Calculated properties

formula & symmetry & system & method & remark & result & experiment \\
\hline
Zr$_{3}$Ir$_{2}$RhIn$_{3}$ & P$\bar{6}$2m & - & r²SCAN & - & electronic density of states near the Fermi level (within about 0.2 eV) 0.482 states/eV per atom & - \\
Al$_{3}$BiTe$_{2}$ & I4/mmm & - & MACE-MPA-0 (machine-learned potential) & - & lowest ω$_{opt}$(Γ) (< 0 if imaginary) 27.65 cm^-1 & - \\
Y3Cu4As4 & Immm & - & r²SCAN & - & electronic density of states near the Fermi level (within about 0.4 eV) 0.379 states/eV per atom & - \\
Rb$_{4}$NaAgLi$_{2}$Te$_{4}$ & I$\bar{4}$2m & - & HSE06 & - & average volume per atom 34.1 Å^3/atom & - \\
C$_{2}$H$_{9}$N$_{4}$O$_{4}$P & Cc & at 3 GPa & HSE06+D3 & - & theoretical direct gap E$_{g}$,dir 6.494 eV & - \\
V$_{3}$NbFe$_{2}$ & P4/mmm & - & PBEsol & - & formation energy from the elements -0.05 eV/atom & - \\
rutile titanium dioxide & - & - & r²SCAN & - & average volume per atom 10.5 Å^3/atom & volume = 10.38 Å³/atom (diffraction) \\
rock-salt ScN & Fm-3m & +0.75% biaxial strain in the (110) plane & LDA & - & average volume per atom 11.0 Å^3/atom & unstrained ScN (Fm-3m): volume = 11.46 Å³/atom (diffraction) \\
CsPdBr$_{3}$ & P6$_{3}$/mmc & - & mBEEF & doubtful: it includes the strain energy of another functional's geometry & formation energy from the elements -1.04 eV/atom & - \\
RuCoCuAl & P4mm & +6.75% shear deformation between [001] and [110] & rMS-RPBEl & - & theoretical energy gap 0.00 eV & - \\
rubidium hexafluorobromate & R$\bar{3}$m & at the lattice parameters of CsBrF$_{6}$ & LDA & - & second-order elastic constant C$_{11}$ 28.30 GPa; second-order elastic constant C$_{12}$ 12.97 GPa; second-order elastic constant C$_{13}$ 7.86 GPa; second-order elastic constant C$_{33}$ 31.21 GPa; second-order elastic constant C$_{44}$ 0.28 GPa & - \\
InGa$_{3}$Tl$_{4}$Se$_{8}$ & P3m1 & (0001)-plane biaxial strain: -0.5% & r2SCAN+D3(BJ) & - & average volume per atom 27.9 Å^3/atom & - \\